Computed values

3R-MoS2 (space group R3m, #160) by r2SCAN+rVV10 => valence-band hole effective mass within the ab plane 0.70 m₀, c-axis hole effective mass 0.87 m₀; vs lab value: MoS2 (2H, P63/mmc): hole mass 0.8 m_e (in the basal plane, 20 K, ARPES)
Ge4 Nb1 Ta1 (space group C2/m, #12) by r2SCAN => occupation n_5d per Ta atom 4.2, DOS-weighted average of E − EF over occupied Ta 5d states -2.21 eV, occupation n_4d per Nb atom 4.4, DOS-weighted average of E − EF over occupied Nb 4d states -2.12 eV, occupation n_4s per Ge atom 1.3, DOS-weighted average of E − EF over occupied Ge 4s states -8.25 eV
As4 Pd3 Rh1 Sr2 (space group P-4m2, #115) by r2SCAN => plasma frequency ωp 4.01 eV, rms Fermi velocity ⟨v_F²⟩^(1/2) 4.52 ×10⁵ m/s, figure of merit ρ0λ 15.5 ×10⁻¹⁶ Ω m², plasma frequency along the direction where it is lowest 1.63 eV, max. plasma freq. 4.77 eV, resistivity × MFP along the best axis 11.0 ×10⁻¹⁶ Ω m²
Mn1 Si2 Y2 (space group C2/m, #12) by r2SCAN => orbital-resolved DOS at EF for Y 4d (eV⁻¹ per Y atom) 0.20, orbital-resolved DOS at EF for Mn 3d (eV⁻¹ per Mn atom) 0.14, orbital-resolved DOS at EF for Si 3p (eV⁻¹ per Si atom) 0.051
Pt2 Yb1 (space group Fd-3m, #227) by r2SCAN => total magnetic moment per atom 0.00 Bohr magnetons per atom
Mg3Rh3In (space group R-3m) by r2SCAN => E_f -0.52 eV atom⁻¹
Ag2 Cl6 Hf1 (space group P-31m, #162) by r2SCAN+rVV10 => valence-band hole effective mass within the ab plane 2.8 m₀, c-axis hole effective mass 6.7 m₀
Mn2 O8 Pb1 Sn1 (space group Cmmm, #65) by r2SCAN+U => occupation n_6s per Pb atom 0.8, occupied Pb 6s band centre relative to the VBM -7.53 eV, occupation n_6p per Pb atom 0.8, occupied Pb 6p band centre relative to the VBM -4.03 eV, occupation n_3d per Mn atom 4.7, occupied Mn 3d band centre relative to the VBM -4.10 eV